Computed values

## LaLuO3 (lanthanum lutetium oxide) (P3m1)
RPBE results
E_form: -3.32 eV/atom

## perite (PbBiO2Cl), biaxially strained by -1% in the (100) plane
HSE06@PBE results
calculated minimum direct band gap: 2.931 eV
experiment: PbBiO2Cl (Cmcm): optical gap 2.45 eV (at an unstated temperature, by diffuse reflectance, on a powder)